Simulation summary

crystal, space group, system, method, computed lowest direct band-gap energy E_dir [eV], experiment
InGa3P4, R3m, -, PBE+D3, 0.871, -
tetragonal SnRb2ClI5, I4mm, at a pressure of 2 GPa, LAK, 0.423, -
SnGe3Te4, Pm, -, LAK, 0.499, -
rhombohedral AlInSb2, R3m, at a pressure of 4 GPa, PBE0@PBE, 1.966, -
orthorhombic Zn3SSe2, Cmc21, biaxially strained by -3% in the (100) plane, HSE06@PBE, 2.772, -
orthorhombic Zr2ScNaO6, Amm2, -, PBE0, 5.859, -
monoclinic Ti2SrBaO6, Cm, biaxially strained by +1% in the (001) plane, PBEsol, 2.420, "Ti2SrBaO6 (alloy, Pm-3m): smallest direct gap 3.96 eV (film, optical transmittance)"
Ga4AlAs5, I-4, -, PBEsol, 0.724, "Al0.2Ga0.8As (alloy, F-43m): band gap 1.76 eV (film, low temperature, -400 mV bias, photocurrent onset)"
trigonal Mo2ScCsO8, P-3m1, -, PBE, 3.622, -
tetragonal Al3GaAs4, P-4m2, -, LDA, 1.486, "Ga0.25Al0.75As (alloy, F-43m): smallest direct gap 2.42 eV (300 K, Schottky barrier photoresponse)"
cubic PdRb2F6, Fm-3m, biaxially strained by -2% in the (001) plane, rev-vdW-DF2, 2.137, -
hexagonal La2O3, P-3m1, biaxially strained by +0.75% in the (10-10) plane, HSE06@PBE, 5.835, "La2O3 (C-form, Ia-3): optical gap 5.6 eV (film, onset of strong absorption, UV absorption edge)"